Simulation summary

crystal & space group & system & observed & theory & remark & calculated smallest direct gap [eV] \\
\hline
Sb2Se3 & - & sheet & - & PBEsol+D3 & - & 0.848 \\
rhombohedral Al2O3Rb2S & R-3m, no. 166 & - & - & PBE0@PBE & - & 5.031 \\
monoclinic Ge2STe & Cm, no. 8 & uniaxial strain ∥ [100]: -2.4% & - & TPSS & - & 0.741 \\
monoclinic GeMg2N4Si & Pc, no. 7 & - & - & DFT (PBEsol) & - & 3.629 \\
tetragonal InKSe2 & I-42d, no. 122 & - & InKSe2 (C2/c): band gap 2.71 eV (film, UV/visible spectroscopy) & HSE06@PBE & - & 2.119 \\
ZnO & F-43m & - & band gap 3.27 eV (zinc blende) & HSE06@PBE & - & 2.399 \\
hexagonal AsB2N & P-6m2, no. 187 & cell parameters taken from B2NP & - & r2SCAN+rVV10 & - & 0.423 \\
tetragonal InN4Sc2Y & I4/mmm, no. 139 & - & - & DFT-LDA & - & 0.534 \\
LaAlO3 & P3m1 & - & LaAlO3 (R-3c): band gap 5.6 eV (single crystal, optical measurement) & hybrid DFT (HSE06) & - & 3.885 \\
tetragonal YNbO4 (yttrium orthoniobate) & I-4m2, no. 119 & (100) in-plane biaxial strain of +2.4% & unstrained YNbO4 (C2/c): optical gap 4.3 eV (luminescence excitation spectrum) & HSE06@PBE & - & 4.238 \\
CdZn5S4Se2 & P3m1 & +1.6% uniaxial strain along [1-100] & - & PBEsol+D3(BJ) & - & 1.106 \\
Hf2ZrTiO8 & Pmm2 & - & - & r2SCANh & - & 4.845 \\
orthorhombic C5Si4Sn & Imm2, no. 44 & (001) in-plane biaxial strain of -0.5% & - & HSE06@PBE & - & 1.854 \\
monoclinic GaAlO3 & C2/m & - & GaAlO3 (alloy, R-3c): band gap 6.45 eV (film, XPS energy-loss onset) & HSE06@PBE & - & 5.354 \\
monoclinic As3B4Sb & Cm, no. 8 & (001) in-plane biaxial strain of -2% & - & HSE06@PBE & - & 1.981 \\
cinnabar mercury(II) telluride & - & - & HgTe (zincblende, F-43m): band gap 0.0 eV (298 K, zero-gap, direct) & DFT (PBEsol) & - & 0.513 \\
trigonal GeS7Sb3Sc & P3m1, no. 156 & uniaxial [0001] strain of -3%, laterally clamped & - & hybrid DFT (HSE06) & - & 0.861 \\
zinc-blende gallium monophosphide & - & - & smallest direct gap 2.9 eV (extrapolated to 0 K, photoconductivity) & DFT-LDA & - & 1.662 \\
ZrTiO4 & P2/c & - & ZrTiO4 (alloy, Pbcn): band gap 3.65 eV (diffuse reflectance at room temperature) & hybrid DFT (HSE06) & - & 4.386 \\
tetragonal KLaO6Sn2 & P4/mmm, no. 123 & - & - & DFT (PBE) & - & 2.439 \\
rock-salt NaBr & Fm-3m & -3.6% biaxial strain in the (001) plane & unstrained NaBr (rock-salt, Fm-3m): band gap 7.5 eV (approximate) & GW (G₀W₀@PBE) & - & 6.901 \\
Si5Ge3 & P-43m & - & - & GFN1-xTB (tight binding) & - & 0.245 \\
AlCl3 (aluminium trichloride) & - & two-dimensional structure, under an in-plane biaxial strain of -1% & - & PBE0@PBE & - & 7.901 \\
Y3GeN3O2 & Fmm2 & +1.5% biaxial strain in the (001) plane & - & DFT (PBEsol) & - & 2.467 \\
tetragonal MgO2Sn & P4mm, no. 99 & - & - & HSE06@PBE & - & 2.783 \\
hexagonal cadmium(II) selenide & - & - & band gap 1.7 eV (300 K) & HSE06@PBE & - & 1.472 \\
orthorhombic Al3AsSb2 & Imm2, no. 44 & +2.4% biaxial (001) strain at constant perpendicular cell length & - & DFT-LDA & - & 0.925 \\
Ba3SrO2Br4 & Cm & on the lattice of Ba3SrO2I4 & - & HSE06@PBE & - & 4.531 \\
rhombohedral AsB2Sb & R3m, no. 160 & uniaxial [0001] strain of +2%, laterally clamped & - & HSEsol & - & 2.301 \\
hawleyite (cadmium monosulfide) & - & - & band gap 2.53 eV (zincblende) & GW (G₀W₀@LDA) & - & 2.130 \\
tetragonal AlGa2N4Sc & P-42m, no. 111 & - & - & DFT (PBEsol) & - & 2.885 \\
trigonal CaCdSb2Zn & P3m1, no. 156 & (0001) in-plane biaxial strain of -2% & - & DFT (PBE) & doubtful: the gap is so narrow that the bands may be crossed or inverted & 0.201 \\